DFT results

With r2SCAN, we obtain for Ga<sub>2</sub>AlSb<sub>3</sub> (space group C2/m, monoclinic) (+2% biaxial (001) strain at constant perpendicular cell length) a calculated band gap of 0.0 eV.
Calculations on ordered ScGa<sub>0.5</sub>Al<sub>0.5</sub>O<sub>3</sub> (space group R3, rhombohedral) with r2SCANh yield a calculated band gap of 5.9 eV.
With PBE0, we obtain for MoSSe (space group P-3m1) (+4.5% uniaxial strain along [0001]) a calculated band gap of 2.1 eV. Experimentally, MoSSe (P3m1) has a band gap of 1.96 eV (film, 1 layer, 13 K, scanning tunnelling spectroscopy).
Calculations on spinel Ni<sub>2</sub>GeO<sub>4</sub> with PBEsol0 yield a calculated band gap of 4.4 eV.
Calculations on a sheet of SiF4 with PBE0 yield a calculated band gap of 9.8 eV.
With LDA, we obtain for Li<sub>2</sub>AuAgCd<sub>4</sub> (space group R3m, rhombohedral) a calculated band gap of 0.0 eV.
Calculations on PbHgS<sub>2</sub> (space group P3m1, trigonal) with PBEsol yield a calculated band gap of 0.7 eV.
Calculations on RuFe<sub>3</sub>Si<sub>4</sub> (space group R3, rhombohedral) ((0001)-plane biaxial strain: +1%) with HSE06 (remark: doubtful: the step to a band edge, which was taken from another method's bands, may not hold here) yield a calculated band gap of 1.3 eV.
With GW (G0W0 from PBE), we obtain for MgAlSe<sub>2</sub>I (space group P2/m, monoclinic) a calculated band gap of 2.2 eV.
With HSE06@PBE, we obtain for ordered Cd<sub>0.25</sub>Zn<sub>0.75</sub>Te (space group P-43m, cubic) a calculated band gap of 1.9 eV.
Calculations on LiLa4AuO8 (space group Cmmm) with HSE06@PBE yield a calculated band gap of 3.4 eV.
With PBE0, we obtain for thortveitite-type Mn<sub>2</sub>V<sub>2</sub>O<sub>7</sub> (+2.4% axial strain in the [010] direction) a calculated band gap of 1.9 eV. In experiments on unstrained Mn2V2O7 (beta, monoclinic thortveitite-like, C2/m), the band gap is 1.75 eV (powder, UV-vis diffuse reflectance).
Calculations on GeSiO4 (space group C2/m) with r2SCAN+D3(BJ) yield a calculated band gap of 3.7 eV.
Calculations on corundum-type In<sub>2</sub>O<sub>3</sub> with HSE06 yield a calculated band gap of 2.7 eV. Experiment gives it a band gap of 3.0 eV (corundum type, approximate).
Calculations on LaSe (space group Fm-3m, cubic) (in the LaTe lattice) with MS2 yield a calculated band gap of 0.0 eV. Experiment gives unstrained LaSe (NaCl type, Fm-3m) a band gap of 0 eV (a metal, no gap).
Calculations on In<sub>4</sub>Al<sub>2</sub>P<sub>3</sub>Sb<sub>3</sub> (space group Cm, monoclinic) (+3.6% axial strain in the [100] direction) with PBEsol yield a calculated band gap of 0.0 eV.